Computed values

PBEsol gives orthorhombic RhIn<sub>6</sub> in Pmn2<sub>1</sub>, orthorhombic a cell volume per atom of 23.7 Å³ per atom.

rev-vdW-DF2 gives trigonal Tl<sub>2</sub>S in P31m, trigonal a theoretical density of 8.12 g/cm3 and an E<sub>hull</sub> (compound itself excluded from the hull) of -79 meV atom⁻¹. When Tl2S (R-3) is measured, the density is 8.39 g/cm³ (298 K).

PBE gives tetragonal Fe<sub>2</sub>CoNi in I4/mmm, tetragonal a net magnetic moment μ of 1.84 μB/atom.

r²SCAN predicts that hexagonal YbPt<sub>2</sub> in P6/mmm, hexagonal has a highest magnetic moment on any atom of 0.30 Bohr magnetons, a saturation magnetization of 0.05 T, an abs((N_↑ − N_↓)/(N_↑ + N_↓)) at E<sub>F</sub> of 84 % and an energy of the lowest non-ferromagnetic order relative to the ferromagnetic state of 0.0 meV per magnetic atom.

r²SCAN gives cubic ordered Au<sub>2</sub>Se<sub>0.5</sub>S<sub>0.5</sub> in P-43m, cubic a r2SCAN high-frequency relative permittivity of 6.68.

r²SCAN gives monoclinic BeSO<sub>4</sub> in Cc, monoclinic an E<sub>form</sub> of -1.97 eV/atom. In experiments on BeSO4 (I-4), the formation enthalpy is -286 kcal/mol (298 K).

r2SCAN+rVV10 predicts that cubic TiTaNbMo in F-43m, cubic has a net magnetic moment μ of 0.00 μB/atom.

r²SCAN gives tetragonal AuIn<sub>5</sub>Bi in I4mm, tetragonal an E<sub>form</sub> of -0.09 eV/atom.

PBE gives BiCdO2I in C2/m a calculated bandgap energy of 1.33 eV. In the lab, BiCdO2I (alloy, I4/mmm) shows a band gap of 2.52 eV (nanostructure, optical absorption edge).

PBE gives monoclinic Ca<sub>4</sub>LaPt<sub>2</sub> in C2/c, monoclinic a cell volume per atom of 30.4 Å³ per atom.

r²SCAN predicts that tetragonal Ti<sub>2</sub>Mo in I4/mmm, tetragonal (remark: the magnetic order is undecided) has a highest magnetic moment on any atom of 0.36 Bohr magnetons, a saturation magnetization of 0.21 T, an abs((N_↑ − N_↓)/(N_↑ + N_↓)) at E<sub>F</sub> of 8 % and an energy of the lowest non-ferromagnetic order relative to the ferromagnetic state of 2.8 meV per magnetic atom.

r²SCAN predicts that triclinic SrSi<sub>7</sub>P<sub>10</sub> in P1, triclinic has a net magnetic moment μ of 0.00 μB/atom.

r2SCANh predicts that InHf2NbO8 in P2 has an E<sub>form</sub> of -3.14 eV/atom.

r2SCAN+U+rVV10 gives triclinic VIBr<sub>2</sub> in P-1, triclinic a highest magnetic moment on any atom of 1.84 Bohr magnetons, a saturation magnetization of 0.00 T and an energy of the lowest non-ferromagnetic order relative to the ferromagnetic state of -24.5 meV per magnetic atom.

r2SCAN+D4 predicts that orthorhombic Bi(HSeO<sub>3</sub>)(SeO<sub>3</sub>) in Cmc2<sub>1</sub>, orthorhombic has a calculated bandgap energy of 4.21 eV.

r2SCAN+U gives tetragonal MgV<sub>2</sub>O<sub>6</sub> in I4/mmm, tetragonal a net magnetic moment μ of 0.00 μB/atom.